## GeSi3O8 (Pmmm), -1.5% uniaxial strain along [001]
PBE0@PBE results
computed smallest direct gap: 6.896 eV

## GeAs2S2Te2 (Cm), P = 2 GPa
DFT-LDA results
mean atomic volume: 23.5 Å³ per atom

## CuCoSeTe, atomically thin sheet
PW91 results
magnetic moment: 0.63 Bohr magnetons per atom

## Ag2In2SeTe3 (Amm2)
PET-MAD-S 1.6 (machine-learned potential) results
mean atomic volume: 32.6 Å³ per atom

## Fe2Co2Pt (I4mm)
DFT (PBE) results
density of electronic states g(E) within roughly 0.2 eV on either side of the Fermi level: 0.640 states/eV per atom
spin polarization near the Fermi level: -44.10 %
maximum local spin moment: 2.846 Bohr magnetons

## NiCo2Si6 (P-3m1)
DFT (PBE) results
density of electronic states g(E) within roughly 0.2 eV on either side of the Fermi level: 0.233 states/eV per atom

## ThGa (R-3m)
rVV10+SOC results
remark: doubtful: it relaxed to a cell whose proportions differ from the given one's by over 8%
ΔH_f: -0.26 eV atom⁻¹

## Pd2Si (P63/mmc), fixed Ni2Si cell
DFT (PBE) results
computed band gap: 0.00 eV
observed: unstrained Pd2Si (P-62m): band gap 0 eV (a metal, no gap)

## Pd (I4/mmm)
DFT (PBEsol) results
mean atomic volume: 14.6 Å³ per atom
observed: Pd (Fm-3m): volume 14.75 Å³/atom (diffraction)

## VRu2NbO8 (Pm)
DFT (PBEsol) results
spin polarization near the Fermi level: 26.78 %
maximum local spin moment: 0.689 Bohr magnetons

## PdNi3Si2 (P-3m1)
PET-OMat-S (machine-learned potential) results
elastic constant C44: 59.51 GPa

## BaHfTi2O7 (Imma)
r2SCAN meta-GGA results
remark: doubtful: the result may have an error that comes from the set-up or the analysis
direction-averaged hole mass m_h (harmonic mean): 0.713 m_0

## Fe2NF2Cl (Pmmm)
SevenNet-0 (machine-learned potential) results
remark: not the ground state
isotropic shear modulus μ (Hill approximation): 31.99 GPa
aggregate Young's modulus Y (VRH): 82.94 GPa
Poisson's ratio (Voigt–Reuss–Hill average): 0.296
longitudinal sound velocity v_l (polycrystalline): 5.205 km s⁻¹
v_t (polycrystal): 2.801 km s⁻¹
Debye temperature from elastic constants: 390.9 K

## ScLaInAlO6 (R3)
r2SCAN meta-GGA results
computed smallest direct gap: 3.728 eV

## HfZr3Se8 (P-4m2)
PBE0@PBE results
remark: doubtful: the step to a band edge, which was taken from another method's bands, may not hold here
computed smallest direct gap: 1.899 eV

## MoB (Cmcm), fixed CrB cell
DFT (PBEsol) results
density of electronic states g(E) within roughly 0.2 eV on either side of the Fermi level: 0.324 states/eV per atom
mean carrier speed at the Fermi energy: 7.501 10⁵ m/s
orientationally averaged unscreened plasma frequency: 8.436 eV
direction-averaged ρλ: 5.927 10⁻¹⁶ Ω m²

## w-AlN, +1.6% uniaxial strain parallel to [0001]
DFT (PBE) results
mean atomic volume: 10.8 Å³ per atom
observed: unstrained AlN (P63mc): volume 10.43 Å³/atom (diffraction)

## Mo6SbSe8 (R-3)
r2SCAN meta-GGA results
density of electronic states g(E) within roughly 0.4 eV on either side of the Fermi level: 0.358 states/eV per atom

## wurtzite BeSe
DFT (PBEsol) results
density: 4.314 g/cm^3
avg. NN distance r_NN: 2.221 Å
cell parameter a: 3.619 Å
length of lattice vector c: 5.971 Å
shortest interatomic distance involving Be: 2.221 Å
observed: BeSe (sphalerite, F-43m): density 4.315 g/cm³

## Bi4S3Te3 (Cm), (100)-plane biaxial strain: +1.6%
DFT-LDA results
effective mass of electrons: 0.37 m_0

## VCoSi (F-43m)
r2SCAN meta-GGA results
computed smallest direct gap: 1.401 eV

## alpha-Ge
DFT-LDA results
remark: without LO-TO splitting
maximum zone-center phonon frequency (no LO-TO splitting): 296 cm^-1
observed: highest zone-centre phonon 301 cm⁻¹ (Raman spectroscopy)

## GeSi5 (P3m1)
SCAN results
computed smallest direct gap: 1.773 eV

## BaPbZr2O6 (P4/mmm)
LAK results
remark: doubtful: it includes the strain energy of another functional's geometry
ΔH_f: -3.21 eV atom⁻¹

## Ta2Nb2AsP3 (Pmm2), +2.4% uniaxial strain parallel to [100]
DFT (PBEsol) results
strain energy per atom: 6.818 meV per atom
uniaxial stress σ (positive in tension): 5.822 GPa

## SbInSe2Te, atomically thin sheet, biaxial in-plane strain ε = +0.5%
WC results
remark: doubtful: the gap is so narrow that the bands may be crossed or inverted
computed band gap: 0.13 eV

## Pt2GeSi (P21/c)
DFT (PBE) results
first-shell ⟨d⟩ at the Pt site: 2.671 Å

## TiSe2 (Pa-3), P = 2 GPa
r2SCAN meta-GGA results
computed band gap: 0.00 eV
observed: TiSe2 (1T, normal state (1x1x1), P-3m1) at ambient pressure: band gap 0.08 eV (300 K, ARPES)

## wurtzite GaAs (P63mc)
GW (G0W0@PBE) results
computed smallest direct gap: 1.182 eV
observed: GaAs (F-43m): band gap 1.43 eV (bulk)

## Cu2ZnSnSTe3 (P1), -2.4% uniaxial strain parallel to [001]
CHGNet 0.3.0 (machine-learned potential) results
mean atomic volume: 27.0 Å³ per atom

## Bi4Se3Te3 (Pm)
HSE06 hybrid DFT results
computed smallest direct gap: 1.201 eV

## rutile WO2 (P42/mnm)
DFT (PBEsol) results
remark: without LO-TO splitting
maximum zone-center phonon frequency (no LO-TO splitting): 743 cm^-1